First-principles data

1. trigonal ordered InTe0.25Se0.5S0.25 (P3m1): r2SCAN+D3(BJ) volume per atom 29.9 Å^3/atom
2. hexagonal WS2 (tungsten disulfide) (P63/mmc), +2% uniaxial strain along [11-20]: PET-OMAD-S+D3(BJ) (machine-learned potential) volume per atom 16.7 Å^3/atom [experiment: unstrained WS2 (P63/mmc): volume 17.68 Å³/atom (diffraction)]
3. trigonal ordered Cd0.875Zn0.125Se (P3m1): PBEsol volume per atom 27.5 Å^3/atom
4. CsCl-type nickel monoaluminide: PET-MAD-S 1.6 (machine-learned potential) volume per atom 11.7 Å^3/atom [experiment: volume 11.96 Å³/atom (diffraction)]
5. L12 Ir3Sc: r²SCAN volume per atom 15.1 Å^3/atom
6. tetragonal Al2Nb (I4/mmm), at 9 GPa: PET-OMat-S (machine-learned potential) volume per atom 15.5 Å^3/atom
7. tetragonal SnZrBa2O6 (P4/mmm), at 6 GPa: rigid-ion Morse (force field) volume per atom 13.9 Å^3/atom
8. trigonal Ga2InP3 (P3m1): PET-MAD-S 1.6+D3(BJ) (machine-learned potential) volume per atom 21.7 Å^3/atom
9. tetragonal trinickel phosphide: r²SCAN volume per atom 10.6 Å^3/atom [experiment: volume 10.98 Å³/atom (diffraction)]
10. FeSi-type cobalt monogermanide: RPBE volume per atom 12.8 Å^3/atom
11. cubic perovskite SrNbO3 (Pm-3m), -1% uniaxial strain along [001]: PBEsol volume per atom 12.9 Å^3/atom [experiment: unstrained SrNbO3 (Pnma): volume 13.07 Å³/atom (diffraction)]
12. Ta2MoVC4 (C2/m), +2% biaxial strain in the (001) plane: PBEsol volume per atom 10.6 Å^3/atom
13. rhombohedral NbSi6C7 (R3m), +2% biaxial strain in the (0001) plane: r²SCAN volume per atom 11.3 Å^3/atom
14. triclinic Ge2Sb2Te5 (GST) (P-1): PBE volume per atom 32.5 Å^3/atom
15. orthorhombic ordered W0.5Mo0.5 (Cmme), +1.6% biaxial strain in the (001) plane: SevenNet-0 (machine-learned potential) volume per atom 16.2 Å^3/atom
16. monoclinic Sn4CuAu3 (P2/m): PET-MAD-S 1.6 (machine-learned potential) volume per atom 21.9 Å^3/atom
17. WSTe (P-3m1), -0.75% biaxial strain in the (0001) plane: PBE+D3(BJ) volume per atom 20.4 Å^3/atom
18. Ga6PAs2Sb3 (Pm), +0.75% uniaxial strain along [001]: PBE volume per atom 26.3 Å^3/atom
19. orthorhombic Sb2BiClI2 (Pmc21): LDA volume per atom 33.1 Å^3/atom
20. tetragonal Sn3CaSe2S2 (P4/mmm), -1% biaxial strain in the (001) plane: r²SCAN volume per atom 25.2 Å^3/atom
21. beta-platinum dioxide, -2.4% biaxial strain in the (001) plane: r²SCAN volume per atom 10.5 Å^3/atom
22. tetragonal ordered Hf0.75Zr0.25O2 (I-42m), +1.5% biaxial strain in the (100) plane: PET-MAD-S 1.6 (machine-learned potential) volume per atom 11.4 Å^3/atom
23. CuVOTe (P4/nmm), -1% biaxial strain in the (001) plane: PBEsol volume per atom 15.0 Å^3/atom
24. Ge3Si3N8 (P-6), +1% biaxial strain in the (0001) plane: PBE volume per atom 11.8 Å^3/atom